DFT results

Compound	Symmetry	Case	Method	Remark	Theoretical VBM–CBM gap [eV]	experiment
(10-10) ZrNiAuAl surface	P-3m1	11.0 Å film	HISS+SOC	-	0.00	-
(100) MoPt₂ surface	Immm	6.9 Å film	vdW-DF3-opt1	-	0.00	-
Mg₃Zr₂	R-3m	-	HSE12s	-	0.00	-
(110) TiFe₂Si surface	Fm-3m	6.0 Å film	DFT (PBEsol)	doubtful	0.00	TiFe2Si (full Heusler L2_1, Fm-3m): band gap = 0.4 eV (film, 300 K, optical absorption)